Calculated properties

- rhombohedral Cd$_{2}$SeTe in #160, (11$\bar{2}$0) face, 4.5 Å film: DFT-LDA E$_{vac}$ − E$_{CBM}$ 3.67 eV
- Bi$_{2}$Te$_{3}$, zinc dopant on a bismuth site (Zn$_{Bi}$) in a sheet, 12.5% Zn: HSEsol (remark: doubtful) net spin magnetisation per cell 0.500 μ_B, maximum local spin moment 0.040 μ_B
- CrTaO4 in Cmmm: GGA-PBE compression modulus 213 GPa [experimental value: CrTaO4 (alloy, P42/mnm): bulk modulus 181 GPa]
- trigonal Pb$_{2}$Bi$_{2}$Te$_{5}$ in #164, indium dopant on a lead site (In$_{Pb}$), 1 in 8: rVV10 substitution energy E$_{sub}$ 0.20 eV
- trigonal InGaSb$_{2}$ in #156, titanium dopant on an indium site (Ti$_{In}$), 1 in 9: GGA-PBE (remark: doubtful: the moment doesn't fit the electron count, so bands are partly filled on this k-mesh) net spin magnetisation per cell 0.742 μ_B, maximum local spin moment 0.553 μ_B
- SnGeSTe in Cm, (010) surface, 6.3 Å film: HSE06@PBE calculated E$_{g}$ 0.89 eV
- Zr2ScRu3P3 in Amm2: rSCAN density of states within about 0.4 eV of the Fermi energy 0.483 states/eV per atom
- cubic BaSnO$_{3}$, neutral oxygen vacancy (V$_{O}$), 40-atom cell, from the pure elements: PW91 (remark: doubtful: it includes the strain energy of another functional's geometry) energy of formation 3.40 eV